DFT results

We ran PET-OMat-S (machine-learned potential) on Ta3NbCo8 (R3m) (-1.5% biaxial strain in the (0001) plane) and found that its strain energy per atom is 8.058 meV per atom and its average of the two in-plane principal stresses (tension taken as positive) is -6.936 GPa.
We ran PBEsol on rhombohedral ordered Hf0.4Zr0.6N (R-3m, no. 166) (-2.4% uniaxial strain parallel to [1-100]) and found that its mean ε_trans is 0.705 %.
When B2 MnNi (Pm-3m, no. 221) (under an applied pressure of 10 GPa) is calculated with MS2, the near-Fermi-level density of states (DOS, window half-width ≈ 0.2 eV) is 0.705 states/eV per atom, the average vF is 3.495 10⁵ m/s, the spin polarization near the Fermi level is -50.74 % and the largest local spin magnetic moment μ_spin is 3.478 Bohr magnetons.
When rhombohedral Nb2LiNaO6 (R3, no. 146) (under an applied pressure of 4.5 GPa) is calculated with PBEsol, the volume change is -3.679 %.
We ran WC on AlTi4N3 MAX phase and found that its mean atomic volume is 11 A^3/atom. Measurements on it find a volume of 11.33 Å³/atom (diffraction).
When orthorhombic NiPtCoFe (Pmmm, no. 47) (under biaxial strain of -0.8% in the (010) plane) is calculated with optB88-vdW, the net magnetic moment μ is 1.4 Bohr magnetons per atom. Experimentally, unstrained Fe0.25Co0.25Ni0.25Pt0.25 (alloy, Fm-3m) has a saturation moment per atom of 1.464 μB (magnetization isotherm at 50 K).
When KI (Fm-3m) (-0.5% uniaxial strain along [110]) is calculated with PBEsol, the εs is 5. In experiments on unstrained KI (Fm-3m), the static permittivity is 5.1 (table mostly at 300 K).
We ran GFN1-xTB (tight binding) on 4H-Ge (P63/mmc, no. 194) and found that its mean atomic volume is 24 A^3/atom. As measured, Ge (Fd-3m) has a volume of 22.64 Å³/atom (298 K, diffraction).
We ran SCAN on a 2D slab of ordered HfS0.5Se1.5 (ε_biax = +3% in plane) and found that its ionisation energy is 6.3 eV.
When rhombohedral InB4Sb5 (R3m, no. 160) is calculated with PBEsol, the volumetric mass density is 6.119 g/cm^3, the ⟨dNN⟩ is 2.330 Å, the a-axis lattice constant is 3.636 Å, the c is 54.51 Å and the average distance from the B site to its 4 nearest neighbors is 2.249 Å.
When L10 PtPd (P4/mmm) (-1% biaxial strain in the (001) plane) is calculated with vdW-DF-C09, the min. optical phonon freq. at Γ (imag. as negative) is 145.3 cm-1.
We ran LDA on orthorhombic TaAlO4 (Pbcn, no. 60) and found that its electron effective mass m* is 0.84 m₀.
When CuAu-ordered InCuSe2 is calculated with PET-OMat-S (machine-learned potential), the mean atomic volume is 25 A^3/atom. As measured, InCuSe2 (I-42d) has a volume of 24.30 Å³/atom (293 K, diffraction).
When rhombohedral graphite (C) (initial structure: C2/m) is calculated with optB88-vdW, the mean atomic volume is 9 A^3/atom. In experiments on it, the volume is 8.74 Å³/atom (diffraction).
When Ti3C2Ge (P63/mmc) is calculated with r²SCAN (remark: without LO-TO splitting), the highest Γ-point phonon frequency is 676 cm-1. In the lab, it shows a highest zone-centre phonon of 664 cm⁻¹ (highest Raman-active mode, A1g, Raman spectroscopy).
We ran SevenNet-0 (machine-learned potential) on K2RbBiI6 (Fm-3m) and found that its enthalpy of formation is -1.1 eV per atom.
When rhombohedral Hg6CdSe3Te4 (R3m, no. 160) is calculated with PBEsol, the enthalpy of formation is -0.2 eV per atom.
We ran PBE on δ-V2O5 and found that its mean atomic volume is 11 A^3/atom. In experiments on V2O5 (Pmmn), the volume is 12.65 Å³/atom (diffraction).
When orthorhombic ZnBaOS (Cmcm, no. 63) (+3.6% equibiaxial strain in (100), other strain components zero) is calculated with PBEsol, the ⟨dNN⟩ is 2.309 Å, the minimum distance from S to its nearest neighbors is 2.327 Å and the distance from sulfur to the furthest atom in its first coordination sphere is 2.327 Å.
When orthorhombic PbCoH3 (Cmcm, no. 63) (under biaxial strain of +1.2% in the (010) plane) is calculated with rVV10 (remark: doubtful), the b-axis lattice constant is 13.92 Å and the minimum distance from H to its nearest neighbors is 0.901 Å.
When Mn2InGaO5 (P63/mmc) is calculated with PBE+U, the net magnetic moment μ is 0.0 Bohr magnetons per atom.
We ran PBE+D3(BJ) on orthorhombic InAgOSe (Pmm2, no. 25) (under an applied pressure of 2 GPa) and found that its near-Fermi-level density of states (DOS, window half-width ≈ 0.2 eV) is 0.322 states/eV per atom.
When wurtzite AlN (P63mc) (+1% biaxial strain in the (0001) plane) is calculated with GW (G₀W₀@PBE), the theoretical energy gap is 5.4 eV. When unstrained AlN (wurtzite, P63mc) is measured, the band gap is 6.2 eV (298 K).
When trigonal MoNbSe2Te2 (P3m1, no. 156) is calculated with PBE+D3(BJ), the mean atomic volume is 23 A^3/atom.